Ba4ZnO5 (I4) / DFT (PBEsol) / computed direct band gap 2.387 eV
rhombohedral MgGeSe₂ (R3̄m) / revPBE0 / computed direct band gap 2.171 eV
orthorhombic GeSi₂ (Imma), -1% axial strain in the [010] direction / r2SCAN0 / computed direct band gap 2.357 eV
orthorhombic CN (Pnnm), (010) in-plane biaxial strain of -4.5% / mBEEF / computed direct band gap 5.539 eV
trigonal In₂GaN₃ (P3̄m1), +0.75% axial strain in the [0001] direction / PBEsol0 / computed direct band gap 2.258 eV
trigonal BaAl₂ZrO₆ (P3̄m1), keeping the PbAl₂ZrO₆ lattice / DFT-LDA / computed direct band gap 2.220 eV
Pb5CdS5Se (P3m1), -1% uniaxial strain along [0001] / r2SCAN meta-GGA / computed direct band gap 0.769 eV
rhombohedral K₃ScCl₆ (R3̄), +0.8% axial strain in the [0001] direction / HSE06 hybrid DFT / computed direct band gap 5.889 eV / strain energy Es 0.114 meV per atom / tension-positive uniaxial stress 0.144 GPa
rhombohedral RbAlSe₂ (R3̄m) / HSE06 hybrid DFT / computed direct band gap 2.833 eV
monoclinic ScNbO₄ (C2/m), (001) in-plane biaxial strain of +1.6% / r2SCAN meta-GGA / computed direct band gap 4.162 eV [lab value: unstrained ScNbO4 (monoclinic wolframite-type, P2/c): band gap = 4.8 eV (powder, UV-vis diffuse reflectance)]
Mg3CdO4 (C2/m) / HSE06 hybrid DFT / computed direct band gap 4.402 eV
Au2CdSnSeSTe2 (Cm) / SCAN (remark: doubtful: the gap is so narrow that the bands may be crossed or inverted) / computed direct band gap 0.130 eV
tetragonal CdIn₂Se₄ (I4/m) / PBEsol+D3(BJ) / computed direct band gap 0.603 eV [lab value: CdIn2Se4 (β): smallest direct gap = 1.49 eV (300 K, absorption)]
monoclinic CaNbSbO₆ (Cm) / HSE06 hybrid DFT / computed direct band gap 4.660 eV
rhombohedral Ag₂SrGeCl₆ (R3) / HSE06 hybrid DFT / computed direct band gap 4.479 eV
hexagonal LaInO₃ (P6₃/mmc), -3% axial strain along [112̄0] at fixed cross-section / vdW-DF3-opt1 / computed direct band gap 2.538 eV
orthorhombic SiSn (Pnnm) / DFT-LDA (remark: doubtful: the gap is so narrow that the bands may be crossed or inverted) / computed direct band gap 0.125 eV
monoclinic Ca₂InSbO₆ (C2/m), (100) in-plane biaxial strain of +1.6% / r2SCAN meta-GGA / computed direct band gap 2.950 eV [lab value: unstrained Ca2InSbO6 (P21/c): band gap = 4.5 eV (powder, diffuse reflectance)]
tetragonal Ga₄PAs₂Sb (P4̄2m) / HSE06 hybrid DFT / computed direct band gap 0.898 eV
tetragonal LaNaOSe (P4/nmm) / HSE06 hybrid DFT / computed direct band gap 3.720 eV
tetragonal SrCu₂SiSe₄ (I4̄2m) / BEEF-vdW / computed direct band gap 1.121 eV
orthorhombic Ca₃GeF₂ (Cmcm) / r2SCAN meta-GGA / computed direct band gap 1.382 eV
M'-LuTaO4 (P2/c), -1.2% biaxial strain in the (100) plane / HSE06 hybrid DFT / computed direct band gap 6.059 eV
trigonal Sc₂InAlN₄ (P3m1), at 8 gigapascals / HSE06 hybrid DFT / computed direct band gap 2.197 eV
BaCu2TiS3Se (P1) / DFT (PBEsol) / computed direct band gap 0.864 eV
tetragonal Cu₃AgCl₄ (I4̄2m) / SCAN / computed direct band gap 0.619 eV
trigonal Al₂PSb (P3m1), +3% axial strain along [112̄0] at fixed cross-section / revPBE0 / computed direct band gap 1.422 eV
TiAs2O6Cl2 (P-3) / rVV10 / computed direct band gap 2.903 eV
rhombohedral CdHg₄Zn₃Se₈ (R3m) / r2SCAN+D3(BJ) (remark: doubtful: the gap is so narrow that the bands may be crossed or inverted) / computed direct band gap 0.076 eV
tetragonal MgO (P4₂/mnm) / DD-PBE0 / computed direct band gap 6.711 eV [lab value: MgO (Fm-3m): band gap = 7.7 eV (direct, optical)]
hexagonal La₂O₃ (P3̄m1), -1% axial strain in the [11̄00] direction / HSE06 hybrid DFT / computed direct band gap 5.405 eV [lab value: La2O3 (C-form, Ia-3): optical gap = 5.6 eV (film, onset of strong absorption, UV absorption edge)]
rhombohedral Hg₃ZnSTe₃ (R3m), (112̄0) biaxial strain, ε∥ = +2.4%, ε⊥ = 0 / HISS / computed direct band gap 0.664 eV / strain energy Es 11.82 meV per atom / mean in-plane stress σ∥ (positive = tensile) 2.471 GPa